DFT results

| formula | symmetry | system | functional | remark | result | experimental value |
|---|---|---|---|---|---|---|
| GeMoSi₃W | Amm2 | - | TPSS | - | electronic density of states near the Fermi level (within about 0.2 eV) 0.090 states/eV per atom | - |
| BaHf₂O₆Sr | P4/mmm | +2% biaxial strain parallel to (100) | DFT-PBEsol | - | atomic volume 14.5 A^3/atom | - |
| BaNb₂O₆Sr | Fm-3m | - | DFT-PBEsol | - | E_form -2.95 eV/atom | - |
| Cl₆CsPb₂Rb | P4/mmm | - | DFT-PBEsol | - | E_form -1.53 eV/atom | - |
| ferroelectric LiO₃Ta | - | - | DFT-PBEsol | - | mean clamped-ion dielectric constant 5.189; n_avg (long-wavelength limit, mean over directions) 2.278; linear birefringence (e-ray index minus o-ray index) 0.032 | electronic permittivity 4.75 (single crystal, at 500 nm, along c, square of index near 500 nm, not long-wavelength limit), refractive index 2.1652 (single crystal, at 700 nm), size of the birefringence 0.002 (stoichiometric composition) |
| Ti2Si3C5 | R3m | - | DFT-PBE | - | unit cell dimension a 3.174 Å; c-axis length 39.67 Å; ρ 3.454 g/cm^3; average nearest-neighbor distance 1.935 Å; minimum first-shell distance around C 1.895 Å; longest C–neighbour distance in the first coordination sphere 2.089 Å | - |
| PdPtSi₂ | Pmn2₁ | - | DFT-PBE | - | atomic volume 15.2 A^3/atom | - |
| BaCu₃O₄ | Cmmm | +3% biaxial strain parallel to (001) | DFT (LDA) | - | unit cell dimension a 5.582 Å; lattice constant b 11.17 Å; c-axis length 3.724 Å; ρ 5.604 g/cm^3; average nearest-neighbor distance 2.029 Å; minimum first-shell distance around O 1.909 Å | BaCu3O4 (Cmmm): a = 5.54, b = 10.97, c = 3.94 Å (diffraction, on the paper's own axes) |
| anti-Ruddlesden-Popper Ca₄OP₂ | - | - | LDA (VWN) | - | calculated direct band gap 1.359 eV | - |
| half-Heusler HfNiSi | - | - | DFT-HSE06 | - | calculated direct band gap 1.593 eV | - |
| Cu₅Mo | P6₃22 | - | PET-MAD-S 1.6 (machine-learned potential) | - | E_form 0.29 eV/atom | - |
| Ca₂F₆Sr | I4/mmm | -2% biaxial strain parallel to (001) | DFT (LDA) | - | harmonic mean of the directional hole effective masses 1.843 mₑ; total energy per atom referenced to zero strain 6.374 meV atom⁻¹; ⟨σ∥⟩ (tension positive) -3.899 GPa | - |
| HfTaNb2N4 | P2/m | at 10 GPa | SCAN | - | atomic volume 10.5 A^3/atom | - |
| Si2TaGeO8 | Pmm2 | - | DFT-PBE | doubtful: it includes the strain energy of another functional's geometry | E_form -2.05 eV/atom | - |
| CuInN₂Rb | P-4m2 | - | PET-OMat-S (machine-learned potential) | - | single-crystal elastic constant C11 44.78 GPa; single-crystal elastic constant C12 75.51 GPa; single-crystal elastic constant C13 25.98 GPa; single-crystal elastic constant C33 65.48 GPa; single-crystal elastic constant C44 1.59 GPa | - |
| orthorhombic PdSi | - | - | DFT-PBEsol | - | longest Pd–neighbour distance in the first coordination sphere 2.882 Å | - |